Calculated properties

Crystal  Space group  Case  Functional  Remark  Average volume per atom [Å³/atom]  expt.
S3W  P6/mmm, no. 191  at 8 GPa  PBE  -  25.4  -
CrMoN2  P-3m1, no. 164  -2% biaxial strain in the (10-10) plane  PBE  doubtful  8.9  -
Al3AsNP  P3m1, no. 156  -0.75% uniaxial strain along [0001]  vdW-DF-cx  -  18.0  -
CdO6Sn2Zn  R3, no. 146  at 10 GPa  PBEsol  -  11.5  -
KSn2AsF2  P-6m2  at 2 GPa  PBEsol  -  20.8  -
AlGaPt8Y2  Cmmm, no. 65  -  PET-OMat-S (machine-learned potential)  -  18.0  -
cubic CaO3Sn  -  -  r2SCAN  -  13.0  volume = 10.97 Å³/atom (diffraction)
AsO4Ta  Cmmm, no. 65  at 4.5 GPa  PET-OMAD-S+D3(BJ) (machine-learned potential)  -  11.6  -
hexagonal BN  -  +2% biaxial strain in the (0001) plane  GFN1-xTB (tight binding)  -  9.5  unstrained BN (P63/mmc): volume = 9.04 Å³/atom (diffraction)
hcp Ta  -  -  MACE-MPA-0 (machine-learned potential)  -  18.6  Ta (P-421m): volume = 18.41 Å³/atom (diffraction)
GeNiPd  P4/nmm, no. 129  +1.5% biaxial strain in the (001) plane  MACE-MPA-0 (machine-learned potential)  -  14.2  -
cubic BaO3Pb  Pm-3m, no. 221  -  SevenNet-l3i5 (machine-learned potential)  -  16.5  BaO3Pb (C2/m): volume = 15.47 Å³/atom (diffraction)
rock-salt ScN  Fm-3m  -  PBE  -  11.4  volume = 11.46 Å³/atom (diffraction)
GePb3  C2/m, no. 12  -  PBEsol  -  27.2  -
Li12Au4SO11  Amm2  +0.75% uniaxial strain along [010]  PET-MAD-S 1.6 (machine-learned potential)  -  11.2  -
AuPb4  Ccce, no. 68  -  PBEsol  -  28.2  -